Calculated properties

HSE06 gives trigonal CsLiZnO₂ (space group No. 156) a calculated minimum vertical band gap of 3.489 eV.
PBE0 predicts that rhombohedral InGaS₂ (space group No. 160) has a calculated minimum vertical band gap of 2.603 eV.
r2SCAN gives HgSn2ZnS4 (space group C2/m) a calculated minimum vertical band gap of 1.172 eV.
HSE06 predicts that hexagonal TiSiO₄ (space group No. 186) has a calculated minimum vertical band gap of 5.948 eV.
DD-RSH-CAM gives orthorhombic Sc₅AlN₆ (space group No. 47) a calculated minimum vertical band gap of 1.401 eV.
PBEsol+D3(BJ) gives trigonal SrCdS₂O₈ (space group No. 164) a calculated minimum vertical band gap of 4.100 eV.
HSE06 gives trigonal SnGeCO₆ (space group No. 149) a calculated minimum vertical band gap of 3.107 eV.
N12 predicts that B-Ta₂O₅ has a calculated minimum vertical band gap of 3.324 eV. Measurements on Ta2O5 (Amm2) find a band gap of 4.0 eV (powder, diffuse reflectance).
vdW-DF3-opt2 predicts that Al6As5Sb (space group P3m1) (+3% biaxial strain in the (0001) plane, other dimensions held) has a calculated minimum vertical band gap of 0.516 eV.
DD-r²SCANH gives monoclinic F (space group No. 12) (at 4.5 GPa) a calculated minimum vertical band gap of 10.12 eV.
DSH predicts that trigonal NaIrS₂ (space group No. 156) has a calculated minimum vertical band gap of 2.616 eV.
M08-SO gives hexagonal YAgO₂ (space group No. 194) a calculated minimum vertical band gap of 6.820 eV.
r²SCANh predicts that 3R-InSe (-1.2% biaxial strain in the (0001) plane) has a calculated minimum vertical band gap of 1.500 eV. Experimentally, unstrained InSe (rhombohedral, R3m) has a smallest direct gap of 1.35 eV.
r²SCAN+D3(BJ) gives trigonal In₄Al₂As₃Sb₃ (space group No. 156) (on the lattice of In4Al2P3Sb3) (remark: doubtful: the gap is so narrow that the bands may be crossed or inverted) a calculated minimum vertical band gap of 0.056 eV.
BEEF-vdW predicts that Cd4Se3Te (space group R3m) (remark: doubtful: the gap is so narrow that the bands may be crossed or inverted) has a calculated minimum vertical band gap of 0.041 eV.
optPBE-vdW predicts that monoclinic TiZrS₃Se (space group No. 8) (on the lattice of HfZrS3Se) has a calculated minimum vertical band gap of 0.556 eV.
HSE06 predicts that orthorhombic BaMgTe₂ (space group No. 63) has a calculated minimum vertical band gap of 2.444 eV.
HSE06 predicts that stannite Cu₂CdGeSe₄ (+1.6% uniaxial strain along [100], other dimensions held) has a calculated minimum vertical band gap of 0.808 eV. In experiments on unstrained Cu2CdGeSe4 (α, stannite type, I-42m), the band gap is 1.2 eV.
optB88-vdW gives monoclinic HgCN₂ (space group No. 14) (-1.2% uniaxial strain along [001]) a calculated minimum vertical band gap of 2.136 eV.
optB86b-vdW predicts that monoclinic ZrSe₃ (space group No. 11) (-1% uniaxial strain along [010]) has a calculated minimum vertical band gap of 0.550 eV.
OFR2 gives monoclinic Sr₂InTaO₆ (space group No. 12) a calculated minimum vertical band gap of 4.088 eV. Measurements on Sr2InTaO6 (P21/c) find a band gap of 3.84 eV (powder, diffuse reflectance).
rMGGAC predicts that cotunnite HfO₂ (space group No. 62) (-1% uniaxial strain along [010]) has a calculated minimum vertical band gap of 3.926 eV. As measured, unstrained HfO2 (monoclinic, P21/c) has a smallest direct gap of 5.61 eV (powder, 300 K, diffuse reflectance).
GW (G0W0 from r²SCAN) gives AlB2N3 (space group P3m1) (+2% biaxial strain in the (11-20) plane, other dimensions held) a calculated minimum vertical band gap of 5.956 eV.
PBEsol predicts that rhombohedral MgCdZn₃Te₅ (space group No. 160) has a calculated minimum vertical band gap of 1.062 eV.
GW (G0W0 from HSE06) gives alpha-AgGaO2 (space group R-3m) (-1% uniaxial strain along [11-20]) a calculated minimum vertical band gap of 3.808 eV. Measurements on unstrained AgGaO2 (β, cristobalite structure, Pna21) find a band gap of 2.18 eV.
rev-vdW-DF2 gives monoclinic As₂Se₃ (space group No. 12) (-1.5% uniaxial strain along [010]) a calculated minimum vertical band gap of 0.658 eV. In experiments on unstrained As2Se3 (phase not stated), the smallest direct gap is 2.2 eV (single crystal, optical absorption and photoconduction).
vdW-DF3-opt1 gives trigonal ScIn₂N₃ (space group No. 164) a calculated minimum vertical band gap of 1.095 eV.
HSE03 predicts that MgMoN2 (space group P63/mmc) (+1.6% biaxial strain in the (11-20) plane) has a calculated minimum vertical band gap of 2.122 eV.
HSE06 predicts that 10H-SiC (space group No. 156) (at 8 GPa) has a calculated minimum vertical band gap of 4.167 eV. Measurements on SiC (cubic, F-43m) at ambient pressure find a smallest direct gap of 6.0 eV (300 K).
HSE06 predicts that monoclinic MgWSe₄ (space group No. 15) has a calculated minimum vertical band gap of 0.729 eV.
LDA gives tetragonal ZnSiN₂ (space group No. 122) (at 2.5 GPa) a calculated minimum vertical band gap of 3.393 eV.
DSH gives tetragonal Mg₂CuGaTe₄ (space group No. 121) a calculated minimum vertical band gap of 2.240 eV.